Task: estimate the PBE+D3 result for UO2 (space group Fm-3m).
Answer: spin moment per U atom 1.66 Bohr magnetons
Experiment gives it an ordered moment of 1.78 μB (fluorite, single crystal, for U, 5 K, neutron diffraction).

Q: What does RPBE give for uranium monoxide (space group No. 225)?
A: The spin moment per U atom is 1.67 Bohr magnetons.

Q: What does HSE06+D3 give for uranium diarsenide (space group No. 129)?
A: The spin moment per U atom is 1.87 Bohr magnetons.
In the lab, it shows an ordered moment of 1.6 μB (tetragonal, for U, neutron diffraction).

Q: What does DFT-r2SCAN give for AuCu3-type uranium trialuminide?
A: The spin moment per U atom is 2.30 Bohr magnetons.

Q: What does revTPSS give for uranium disilicide (space group No. 141)?
A: The spin moment per U atom is 1.61 Bohr magnetons.

Task: estimate the revTPSS result for triuranium silicide (space group No. 140).
Answer: spin moment per U atom 0.00 Bohr magnetons

Task: estimate the DFT-r2SCAN result for uranium tetraboride (space group No. 127).
Answer: spin moment per U atom 1.85 Bohr magnetons

Task: estimate the OFR2 result for rock-salt uranium nitride.
Answer: spin moment per U atom 1.00 Bohr magnetons
Experiment gives it an ordered moment of 0.75 μB (rocksalt, for U, neutron diffraction).

Task: estimate the HSE06+D3 result for uranium ruthenium silicide (URu2Si2) (space group No. 139).
Answer: spin moment per U atom 2.29 Bohr magnetons
Measurements on it find an ordered moment of 0.03 μB (for U, approximate saturation moment).